Calculated properties

- WGeSi in #107, (100) slab, d_slab = 8.1 Å: PET-OMat-S (machine-learned potential) surface energy σ 2.16 J m-2
- AgNiAl in #107, (110) slab, d_slab = 8.5 Å: GGA-PBE surface energy σ 1.19 J m-2
- HZO (HfZrO4) in #4, (100) slab, d_slab = 15.3 Å: GGA-PBE electron affinity 3.72 eV
- MgGa2SnN4 in #6: GGA-PBEsol ΔE_f -0.45 eV atom⁻¹
- GeSiO4 in #14, (010) slab, d_slab = 8.7 Å: MACE-MPA-0 (machine-learned potential) surface energy σ 0.95 J m-2
- Ta2Nb4C3 in #8, neutral vacancy on the Ta sublattice (site 2 of 2), 27-atom simulation cell, with respect to the elemental phases: MACE-MPA-0 (machine-learned potential) formation enthalpy 4.44 eV
- SnSi3Ge4 in #215: r²SCAN average volume per atom 23.1 Å^3/atom
- ScRu, (110) film, t ≈ 9 Å, outermost Sc atoms replaced with Ti: GGA-PBE E_vac − E_F 4.37 eV
- GeSiN2O in P1: PBE0@PBE calculated largest spacing between adjacent energy levels near the Fermi level 6.245 eV, calculated energy gap between occupied and unoccupied states 6.245 eV
- B1 yttrium bismuthide, neutral Y interstitial, supercell of 32 atoms: GGA-PBE maximum host-atom displacement 0.420 angstrom
- CuPd in #166: GGA-PBEsol average volume per atom 13.0 Å^3/atom [experimental value: CuPd (Pm-3m): volume = 13.34 Å³/atom (diffraction)]
- TiWGa6 in #12: r²SCAN density of states N(E) averaged over approximately E_F ± 0.2 eV 0.219 states/eV per atom
- 2H-NbSe2 in P63/mmc, sheet, 1 layer: rev-vdW-DF2 E_vac − E_F 5.74 eV [experimental value: NbSe2 (P63/mmc): work function = 5.9 eV]
- Sc2TiSiO7 in #8, (010) slab, d_slab = 4.3 Å: WC ionization potential 5.30 eV
- wurtzite cadmium selenide, (10-10) slab, d_slab = 18.7 Å: PET-MAD-S 1.6 (machine-learned potential) surface energy σ 0.33 J m-2
- wurtzite lithium iodide, (10-10) slab, d_slab = 7.9 Å: PBE+D3(BJ) ionization potential 6.56 eV [experimental value: LiI (Fm-3m): ionisation energy = 7.3 eV (photoemission threshold)]
- Ag2CuSn in P21/m, (010) surface, 6.8 Å film: PET-MAD-S 1.6 (machine-learned potential) surface energy σ 0.82 J m-2
- WMoSi4 in #74, (110) slab, d_slab = 7.8 Å: GGA-PBEsol E_vac − E_F 4.87 eV
- HfTiSi4 in #38, (010) slab, d_slab = 3.6 Å: GGA-PBE surface energy σ 1.95 J m-2
- MgAs2O6 in #136: GGA-PBEsol average volume per atom 9.5 Å^3/atom
- TiMoN2 in P-3m1, neutral Ti-on-Mo antisite, 36-atom cell: GGA-PBEsol density of states N(E) averaged over approximately E_F ± 0.4 eV 0.400 states/eV per atom
- frankdicksonite (barium fluoride), (111) slab, d_slab = 3.6 Å: LDA ionization potential 7.45 eV
- Sb2S3 in Pnma: PBE+D3(BJ) average volume per atom 23.4 Å^3/atom [experimental value: volume = 24.25 Å³/atom (diffraction)]
- Mg2HfZrTi2O10 in #8: r²SCAN (remark: doubtful) average electron effective mass 2.99 m0